Simulation summary

gallium aluminum antimonide GaAl4Sb5 in I-4m2, (100) facet, 6.5 Å thin film
functional: HSE06
theoretical lowest direct band-gap energy E_dir: 1.011 eV
expt.: Al0.8Ga0.2Sb (alloy, F-43m): band gap 1.49 eV (300 K, cast ingot, p-type 8.6e17 to 2.8e18 cm-3, optical)

tantalum niobium nitride TaNbN in P21/m
functional: PET-OMAD-S (machine-learned potential)
volume per atom: 13.2 Å3/atom

Al2VO5 in Cmcm, (010) surface, 9.3 Å film
functional: HSE06
remark: doubtful: the run may have ended in a false, metastable or unconverged electronic or spin state
largest single-site spin moment (m_max): 1.229 μB

Ti-Mo-Ga compound Ti2MoGa2 in P4/mbm
functional: PBEsol
lowest optical-branch frequency at the BZ center (negative for an imaginary mode): 75.86 cm^-1

tellurium dioxide in Fdd2
functional: r²SCAN
volume per atom: 16.0 Å3/atom
expt.: TeO2 (P41212): volume 14.70 Å³/atom (diffraction)

δ′-NbN in P63/mmc, La substituting for Nb, 1 in 18
functional: MACE-MPA-0 (machine-learned potential)
substitution energy E_sub: 0.83 eV

Nb-Ni compound Nb5Ni in Cmmm, (010) facet, 13.2 Å thin film
functional: PBEsol
surface energy γ: 2.58 J m-2

vanadium niobium oxide VNbO4 in I-4m2
functional: HSEsol
largest single-site spin moment (m_max): 1.656 μB

lanthanum bismuth aluminum oxide LaBi2AlO6 in R3, neutral missing bismuth atom (VBi) (site 1 of 2), cell size N_atoms = 30
functional: r²SCAN
theoretical largest spacing between adjacent energy levels near the Fermi level: 2.425 eV
theoretical electronic gap between occupied and empty levels: 0.000 eV

Li2 Lu3 Na1 Rh3 Sb3 in Imm2
functional: AM05
remark: doubtful: it includes the strain energy of another functional's geometry
energy relative to the composition-weighted average of LiLuRhSb and NaLuRhSb in their F-43m forms: 5.319 meV/atom

indium gallium antimonide InGa3Sb4 in Pm
functional: r²SCAN
cell length a: 7.255 angstrom
length of lattice vector b: 4.387 angstrom
length of lattice vector c: 7.637 angstrom

nickel copper telluride NiCuTe in F-43m, neutral nickel interstitial (Ni_i), cell size N_atoms = 24
functional: r²SCAN
electronic density of states near the Fermi level (within about 0.4 eV): 0.521 states/eV per atom

monoclinic Pt3Si, (010) facet, 7.8 Å thin film
functional: r2SCAN+SOC
remark: doubtful: it includes the strain energy of another functional's geometry
surface energy γ: 1.84 J m-2

scandium cobalt selenide Sc7Co2Se2 in Imm2, (010) facet, 6.9 Å thin film
functional: LDA
remark: doubtful: it includes the strain energy of another functional's geometry
surface energy γ: 1.95 J m-2

chromium tin sulfide Cr4SnS8 in F-43m, (001) facet, 5.0 Å thin film
functional: r²SCAN
theoretical band gap: 0.31 eV

BiVO4 in Pbcn
functional: r²SCAN
formation energy per atom: -2.14 eV atom⁻¹

Ag-Zn-Al compound Ag9Zn2Al in P4/mmm
functional: r²SCAN
electronic density of states near the Fermi level (within about 0.4 eV): 0.285 states/eV per atom

Sc-Pd-Sn compound Sc3Pd12Sn in P4/mmm, neutral missing palladium atom (VPd) (site 3 of 5), cell size N_atoms = 32
functional: r²SCAN
electronic density of states near the Fermi level (within about 0.4 eV): 0.519 states/eV per atom

Mg1 S2 Se1 Te1 Zn3 in Pm
functional: WC
formation energy per atom: -0.79 eV atom⁻¹

C3 O1 Ti4 in Cmmm, carbon-site boron (BC) (site 2 of 2), on 1 of 12 sublattice sites
functional: HSE06
electronic density of states near the Fermi level (within about 0.4 eV): 0.236 states/eV per atom

Ru-Co-Cu compound RuCo3Cu2 in Amm2
functional: PBEsol
cell length a: 4.058 angstrom
length of lattice vector b: 2.518 angstrom
length of lattice vector c: 13.17 angstrom

Ca-Mg-Cu compound Ca2MgCu2 in P-3m1, magnesium-site lead (PbMg), on 1 of 6 sublattice sites
functional: r²SCAN
remark: doubtful
length of lattice vector c: 7.904 angstrom

lanthanum hafnium arsenide LaHfAs2 in R-3m
functional: PBEsol
lowest optical-branch frequency at the BZ center (negative for an imaginary mode): 102.4 cm^-1

Al2 As1 In1 P2 in P63mc, (10-10) facet, 3.5 Å thin film
functional: HSE06
surface energy γ: 0.53 J m-2

sodium lead sulfide Na2Pb2S3 in P-1, lead-site antimony (SbPb), on 1 of 10 sublattice sites
functional: PBEsol
substitution energy E_sub: 1.18 eV

Mg-Cd-Y-Ag compound Mg2Cd4Y3Ag3 in Imm2
functional: PBEsol
volume per atom: 20.9 Å3/atom

Pd2Au2Al in I4/mmm, (001) surface, 9.0 Å film
functional: r²SCAN
work function φ: 4.97 eV

Ge1 O4 Sn1 in C2/m, (001) facet, 22.3 Å thin film
functional: HSE12
ionization energy: 9.86 eV

Rh-Cu compound Rh3Cu7 in C2/m, (100) facet, 12.9 Å thin film
functional: SG4
work function φ: 4.28 eV

La2 N8 Na4 Re1 Tc1 in C2
functional: PBEsol
remark: doubtful
mh* (harmonic average over directions): 2.176 m0

I1 O6 Rb1 Sr2 in R-3, iodine-site tellurium (TeI), on 1 of 4 sublattice sites
functional: PBEsol
net μ_spin per cell: 1 μB
largest single-site spin moment (m_max): 0.124 μB

In8Sn3 in C2/m
functional: vdW-DF
remark: doubtful: it includes the strain energy of another functional's geometry
formation energy per atom: 0.10 eV atom⁻¹